DFT results

crystal; space group; system; functional; result; measured
Y4As2Se3; P-6m2; -; MACE-MPA-0+D3(BJ) (machine-learned potential); compression modulus 51 GPa; -
CsCl-type osmium monosilicide; -; -; optB88-vdW; atomic volume 13.3 Å³/atom; OsSi (P213): volume 13.22 Å³/atom (diffraction)
cubic Al4SbAs3; P-43m; uniaxial [001] strain of -3%; SCAN; electron effective mass m* 0.18 m_0; -
B3AlN2As2; P3m1; on the lattice of B3AlN2P2; PBEsol; electronic DOS in a window of about ±0.2 eV centered on the Fermi energy 0.055 states/eV per atom; -
BaI2; Fm-3m; -; PBE; "Poisson's ratio (Hill) 0.343; longitudinal sound velocity vl (polycrystalline) 2.510 km s⁻¹; aggregate shear-wave velocity VS 1.226 km s⁻¹; Debye temperature (elastic) 112.4 K"; -
monoclinic ZrNb7N8; P2/m; -; PET-OMat-S (machine-learned potential); compression modulus 277 GPa; -
vacancy-ordered double perovskite K2TiCl6; Fm-3m; -; PBE; ΔEf -1.82 eV/atom; formation enthalpy -1747 kJ/mol, or -2.012 eV/atom
monoclinic AgS; C2/c; -; LDA; atomic volume 18.1 Å³/atom; -
orthorhombic HfTi3Si4; Pmmm; +1% (010) biaxial strain, out-of-plane dimension fixed; PET-MAD-S 1.6 (machine-learned potential); "elastic strain energy 3.254 meV per atom; mean in-plane stress (negative in compression) 3.285 GPa"; -
tetragonal GaAl2As3; I-4m2; +1% equibiaxial strain in (001); PBE; calculated Eg 0.96 eV; -
orthorhombic SnSi7; Pmm2; -; revTPSS; calculated lowest direct bandgap 0.378 eV; -
rhombohedral BaHfNCl; R3m; -; PBE; atomic volume 20.4 Å³/atom; -